DFT results

We ran r2SCAN on the (110) face of CdAg₂GeTe₂Se₂ (space group C2, monoclinic) and found that its γ_surf is 0.27 J m-2.
When HfO2 (space group P42/nmc) is calculated with an optimally tuned hybrid with spin-orbit coupling, the computed band gap Eg is 7.00 eV. As measured, HfO2 (phase not stated) has a band gap of 6.0 eV.
We ran r2SCAN on Ca2HfO4 (space group C2/m) and found that its theoretical density is 4.91 g/cm3, its energy relative to competing phases is 168 meV per atom and its cohesive energy per atom is 6.49 eV per atom.
We ran r2SCAN+rVV10 on Co3Ni13 (space group Im-3m) and found that its computed band gap Eg is 0.00 eV.
We ran G0W0@r2SCAN (with r2SCAN's spin-orbit coupling added) on WYB₄ (space group Pbam, orthorhombic) and found that its computed G0W0+SOC direct band gap is 0.53 eV and its smallest vertical gap minus band gap by single-shot GW including spin-orbit effects is 0.14 eV.
When CoNbAs (space group Pnma, orthorhombic) is calculated with Meep, on r2SCAN, the extinction ratio of the wire grid at 365 nm is 33.3 dB and the transmission of the wire grid at 365 nm is 65 %.
We ran r2SCAN on the (10-1) face of IrGeAs (space group P2₁/c, monoclinic) and found that its γ_surf is 1.27 J m-2.
When Au₅Pd₇ (space group C2/m, monoclinic) is calculated with r2SCAN+rVV10, the E_form is -0.06 eV per atom.
We ran r2SCAN, harmonic on ScAl3N4 (space group Cm) and found that its softest optical mode frequency at the Γ point (r2SCAN, negative for an unstable mode) is 203 cm^-1, its ω_max(Γ) (r2SCAN, no LO-TO splitting) is 751 cm^-1, its softest cell-doubling zone-boundary phonon in r2SCAN (imaginary frequencies given as negative) is 127 cm^-1, its softest unstable phonon frequency calculated with the r2SCAN functional (negative, or 0 if there is none) is 0 cm^-1, its highest r2SCAN phonon frequency is 869 cm^-1 and its avg. phonon freq. (DFT, r2SCAN) is 484 cm^-1.
When Re₂La₃O₁₀ (space group C2/m, monoclinic) is calculated with r2SCAN (remark: the magnetic order is undecided), the largest atomic magnetic moment is 0.17 μB, the magnetization is 0.06 T and the energy of the lowest non-ferromagnetic order relative to the ferromagnetic state is -1 meV per magnetic atom.
When Mn₄ZrCaSi₄ (space group P4/mmm, tetragonal) is calculated with r2SCAN, the theoretical density is 5.03 g/cm3, the energy relative to competing phases is 44 meV per atom, the cohesive energy per atom is 4.45 eV per atom and the N(EF) is 0.36 per eV per atom.
We ran HSE06 on SrCaGe (space group Pnma) and found that its computed minimum direct band gap is 0.87 eV, its computed band-gap energy (incl. SOC) is 0.85 eV, its theoretical density is 3.59 g/cm3 and its energy relative to competing phases is -31 meV per atom.
When InSbTe₂ (space group R-3m, rhombohedral) is calculated with r2SCAN+rVV10, the B0 is 40 GPa.
We ran r2SCAN on the (112) surface of Zn2SiS4 (space group I-4) and found that its γ_surf is 0.58 J m-2.
When K3Se2S (space group P-62m) is calculated with HSE06, the computed minimum direct band gap is 2.23 eV.
We ran HSE06 on BeCu₂GeTe₄ (space group I-4, tetragonal) and found that its computed minimum direct band gap is 1.11 eV, its theoretical density is 5.80 g/cm3 and its energy relative to competing phases is -8 meV per atom.
When Al₄Th₃ (space group Immm, orthorhombic) is calculated with r2SCAN, the atomic volume is 25.6 Å³ per atom.
When Al₂Co₁₅Y₂ (space group R-3m, rhombohedral) is calculated with r2SCAN, the modulus of rigidity is 64 GPa and the modulus of elasticity in tension is 169 GPa.
When Fe₂MnGe₃ (space group Cmmm, orthorhombic) is calculated with r2SCAN, the E_form is -0.04 eV per atom.
We ran HSE06 on Zr₃N₄ (space group Pnma, orthorhombic) and found that its computed minimum direct band gap is 2.02 eV, its computed band-gap energy (incl. SOC) is 2.01 eV, its theoretical density is 6.38 g/cm3 and its energy relative to competing phases is -17 meV per atom. When Zr3N4 (Pnma) is measured, the band gap is 1.8 eV (optical absorption). When Zr3N4 (cubic Th3P4 type, I-43d) is measured, the band gap is 1.6 eV (direct; spectroscopy combined with theory, soft X-ray spectroscopy). When Zr3N4 (phase not stated) is measured, the density is 5.9 g/cm³.
We ran r2SCAN on the (211) surface of Hf3Al2 (space group P42/mnm) and found that its γ_surf is 2.07 J m-2.
When Al₃MgNa (space group I-4m2, tetragonal) is calculated with G0W0@r2SCAN, the τe at 2 eV (G₀W₀) is 10.1 fs, the mean free path for inelastic scattering of 2 eV electrons at the G0W0 level is 7.3 nm, the mean free path for inelastic scattering of 5 eV electrons at the G0W0 level is 1.59 nm, the hot-hole lifetime at 2 eV (G0W0) is 3.9 fs and the hole λ_inel (2 eV, G₀W₀) is 2.6 nm.
When Hf2(CN2)N2 (space group P-3m1) is calculated with r2SCAN, the theoretical density is 8.21 g/cm3, the energy relative to competing phases is -41 meV per atom and the cohesive energy per atom is 6.94 eV per atom.
When beta-ZnP2 (space group P21/c) is calculated with r2SCAN, the atomic volume is 19.6 Å³ per atom. Measurements on ZnP2 (P41212) find a volume of 19.99 Å³/atom (diffraction).